Computed values

[r²SCAN] VIrRh [P6_3/mmc, #194] (remark: without LO-TO splitting): highest-frequency Γ mode without LO–TO splitting = 280 cm^-1
[PBEsol] Ba2Sn3O8 [C2/m, #12], +0.75% (001) biaxial strain (remark: without LO-TO splitting): highest-frequency Γ mode without LO–TO splitting = 593 cm^-1
[r²SCAN] Sr2HfSe4 [Pbam, #55] (remark: without LO-TO splitting): highest-frequency Γ mode without LO–TO splitting = 212 cm^-1
[r²SCAN] NiCu2 [P-3m1, #164], +2.25% [11-20] uniaxial strain, lateral dimensions fixed (remark: without LO-TO splitting): highest-frequency Γ mode without LO–TO splitting = 255 cm^-1
[CHGNet 0.3.0+D3(BJ) (machine-learned potential)] KLa2FeO6 [R-3, #148] (remark: without LO-TO splitting): highest-frequency Γ mode without LO–TO splitting = 623 cm^-1
[HSE06] C38-type MnAlGe, under uniaxial strain of +2% in the [001] direction (remark: doubtful; without LO-TO splitting): highest-frequency Γ mode without LO–TO splitting = 307 cm^-1
[r²SCAN] KAuS [Cmcm, #63] (remark: without LO-TO splitting): highest-frequency Γ mode without LO–TO splitting = 325 cm^-1
[r²SCAN] In4Se3S2 [C2/m, #12] (remark: without LO-TO splitting): highest-frequency Γ mode without LO–TO splitting = 257 cm^-1
[r2SCAN+D4] Rb2Ca2SbBi [P4mm, #99], under uniaxial strain of +1.5% in the [100] direction (remark: without LO-TO splitting): highest-frequency Γ mode without LO–TO splitting = 195 cm^-1
[PET-OMat-S (machine-learned potential)] LaNi5Al2 [I4/mmm, #139] (remark: without LO-TO splitting): highest-frequency Γ mode without LO–TO splitting = 375 cm^-1
[r²SCAN] Ta8Ag [I4/mmm, #139] (remark: without LO-TO splitting): highest-frequency Γ mode without LO–TO splitting = 180 cm^-1
[PET-OMat-S (machine-learned potential)] Mg2Zn2S3Te [Amm2, #38], at 3 GPa (remark: without LO-TO splitting): highest-frequency Γ mode without LO–TO splitting = 398 cm^-1
[PBEsol] MgZnSSe [P6_3mc, #186], at 2 GPa (remark: without LO-TO splitting): highest-frequency Γ mode without LO–TO splitting = 368 cm^-1
[HSE06+D3] S [P3_221, #154] (remark: without LO-TO splitting): highest-frequency Γ mode without LO–TO splitting = 525 cm^-1 [experiment: S (orthorhombic (rhombic), Fddd): highest zone-centre phonon = 473 cm⁻¹ (polycrystal, 300 K, Raman-active Ag internal mode, Raman scattering)]
[PBEsol] Zr2HgN [Cmcm], on the lattice of Zr2ZnN (remark: without LO-TO splitting): highest-frequency Γ mode without LO–TO splitting = 587 cm^-1
[HSE06+D3] AgHS [Aem2, #39], +0.75% (100) biaxial strain (remark: without LO-TO splitting): highest-frequency Γ mode without LO–TO splitting = 2571 cm^-1
[PBEsol] W2SO5 [P4mm], +1.5% biaxial strain in the (110) plane, other dimensions held (remark: doubtful: it relaxed to a cell whose proportions differ from the given one's by over 8%; without LO-TO splitting): highest-frequency Γ mode without LO–TO splitting = 1025 cm^-1
[HSE06] V2GaC [P6_3/mmc, #194], +1.5% (0001) biaxial strain (remark: without LO-TO splitting): highest-frequency Γ mode without LO–TO splitting = 696 cm^-1
[r²SCAN] GaAl2N3 [P63mc] (remark: without LO-TO splitting): highest-frequency Γ mode without LO–TO splitting = 867 cm^-1
[PBEsol] LiO [P-62m, #189] (remark: without LO-TO splitting): highest-frequency Γ mode without LO–TO splitting = 893 cm^-1 [experiment: LiO (P63/mmc): highest zone-centre phonon = 788 cm⁻¹ (powder, Raman)]
[PBEsol] LaCu3B [Pm-3m] (remark: without LO-TO splitting): highest-frequency Γ mode without LO–TO splitting = 472 cm^-1
[PET-OMat-S (machine-learned potential)] MgZn6O7 [R3m, #160] (remark: without LO-TO splitting): highest-frequency Γ mode without LO–TO splitting = 577 cm^-1
[HSE06] Ca3AlO [Pm-3m, #221] (remark: without LO-TO splitting): highest-frequency Γ mode without LO–TO splitting = 282 cm^-1
[PBEsol] SrNi4O8 [R-3m, #166] (remark: without LO-TO splitting): highest-frequency Γ mode without LO–TO splitting = 598 cm^-1
[r2SCAN+D3(BJ)] HfZrTiSe6 [P312, #149], at 0.5 GPa (remark: without LO-TO splitting): highest-frequency Γ mode without LO–TO splitting = 263 cm^-1
[r²SCAN] Zr2PtNiGe2 [P-4m2] (remark: without LO-TO splitting): highest-frequency Γ mode without LO–TO splitting = 248 cm^-1
[MACE-MPA-0 (machine-learned potential)] MgNbAl4 [F-43m, #216] (remark: without LO-TO splitting): highest-frequency Γ mode without LO–TO splitting = 370 cm^-1
[HSE06] PtPdSi4 [P4/mmm, #123] (remark: without LO-TO splitting): highest-frequency Γ mode without LO–TO splitting = 415 cm^-1
[PBEsol] SrZn2P2 [P-3m1, #164] (remark: without LO-TO splitting): highest-frequency Γ mode without LO–TO splitting = 298 cm^-1 [experiment: SrZn2P2 (P-3m1): highest zone-centre phonon = 313 cm⁻¹ (film, Raman)]
[r²SCAN] Au2Al2Se3Te [C2] (remark: without LO-TO splitting): highest-frequency Γ mode without LO–TO splitting = 365 cm^-1
[rVV10] Ge3S4Se2 [P3m1] (remark: without LO-TO splitting): highest-frequency Γ mode without LO–TO splitting = 358 cm^-1
[r²SCAN] KAg2PSe4 [I-42m], on the lattice of KAg2PS4 (remark: without LO-TO splitting): highest-frequency Γ mode without LO–TO splitting = 455 cm^-1